Calculated properties

We ran PBEsol on Hf$_2$N$_2$O (#8) (shear strain of +6.75% between the [010] and [100] directions) and found that its computed band gap is 1.75 eV.
We ran PBE+D3(BJ) on ordered AlSe$_{0.25}$S$_{0.75}$ (#156) (with the lattice vectors of Ga$_4$SeS$_3$) and found that its computed E$_g$ (direct) is 2.295 eV.
We ran PBEsol+D3(BJ)-ATM on LiOH (#129) (-0.8% axial strain in the [110] direction) and found that its lowest optical phonon frequency at Γ (imaginary shown as negative) is 280.3 1/cm, its average ε$_∞$ is 2.425 and its directionally averaged long-wavelength refractive index is 1.557. Experiment gives unstrained LiOH (tetragonal, P4/nmm) a refractive index of 1.46 (at 589 nm, single value for anisotropic crystal).
When PbTiO2S (P4/mmm) (at 5 GPa) is calculated with HSE06, the computed band gap is 0.58 eV.
When Sc$_5$InN$_6$ (#65) (shear strain of +3% between the [100] and [001] directions) is calculated with PBE, the computed E$_g$ (direct) is 0.422 eV.
We ran revPBE on Na$_2$SiO$_3$ (#36) (under biaxial strain of +2.4% in the (010) plane, other dimensions fixed) and found that its computed E$_g$ (direct) is 4.317 eV.
We ran PBEsol on ordered Hf$_{0.5}$Zr$_{0.25}$Ti$_{0.25}$Si (#6) ((100) in-plane biaxial strain of +1.5%) and found that its cell volume per atom is 16.7 Å³ per atom.
When CoAlO$_3$ (#148) (P = 9 GPa) is calculated with AM05, the cell volume per atom is 8.3 Å³ per atom.
We ran r2SCAN on ZrGeO4 (I-4m2) and found that its elastic modulus C$_{13}$ is 143.7 GPa, its elastic modulus C$_{33}$ is 271.4 GPa, its elastic modulus C$_{44}$ is 43.26 GPa, its ν (Hill average) is 0.359, its aggregate compressional wave velocity V$_P$ is 7.248 km s⁻¹ and its transverse elastic wave velocity in the polycrystal is 3.399 km s⁻¹.
We ran PBE on PtSi (P63mc) (remark: doubtful: it includes the strain energy of another functional's geometry) and found that its energy difference ΔE with respect to the P213 phase is 77.85 meV atom⁻¹.
When W2Se3S (Cm) (-1.5% biaxial strain in the (100) plane) is calculated with GW (G₀W₀@PBE), the computed band gap is 1.26 eV.
When ordered Hf$_{0.5}$Zr$_{0.5}$O$_2$ (#7) (uniaxial strain ∥ [010]: +2.4%, transverse dimensions constant) is calculated with PBEsol (remark: doubtful), the CBM effective mass is 1.82 m_e.
When HgInO$_2$ (#166) is calculated with PET-OMat-S (machine-learned potential), the cell volume per atom is 16.6 Å³ per atom.
We ran PBE0 on Na2ZnHfO4 (C2/m) (+2.4% shear strain between [010] and [100]) and found that its computed band gap is 5.40 eV.
When a 2D slab of HfVS$_4$ is calculated with PBE, the N(E) within ~0.2 eV of E$_F$ is 0.683 states/eV per atom, the largest on-site spin moment is 0.001 Bohr magnetons and the spin polarization P close to the Fermi level is 85.27 %.
We ran PBE on cubic CeO$_2$ and found that its bulk elastic modulus is 172 GPa. When it is measured, the bulk modulus is 220 GPa (powder, high-pressure synchrotron X-ray diffraction).
We ran PBE+D3(BJ) on HfZrS4 (P-3m1) (-3% uniaxial strain along [1-100]) and found that its cell volume per atom is 21.2 Å³ per atom.
When AgNiCuAl (#99) is calculated with PW91 (remark: doubtful), the mean Fermi velocity ⟨v$_F$⟩ is 6.679 10⁵ m/s.
When NdOBr (#67) (+0.75% axial strain in the [100] direction) is calculated with PBEsol (remark: doubtful: the gap is so narrow that the bands may be inverted), the hole eff. mass (directional harmonic avg.) is 8.382 m_e.
When SnMgO$_2$ (#129) is calculated with LDA, the computed band gap is 1.88 eV.
When W$_3$S$_5$Se (#8) ((001) in-plane biaxial strain of +2%) is calculated with PBE+D3(BJ), the cell volume per atom is 18.4 Å³ per atom.
When ordered Rb$_{0.5}$Li$_{0.5}$S (#156) is calculated with PET-OMat-S (machine-learned potential), the lowest optical phonon frequency at Γ (imaginary shown as negative) is -146.7 1/cm.
We ran PBE on PAsO$_4$ (#63) and found that its formation energy is -1.58 eV atom⁻¹.
We ran MACE-MPA-0 (machine-learned potential) on Ba$_2$HgAl$_2$O$_6$ (#166) (remark: without LO-TO splitting) and found that its top zone-centre optical mode is 822 1/cm.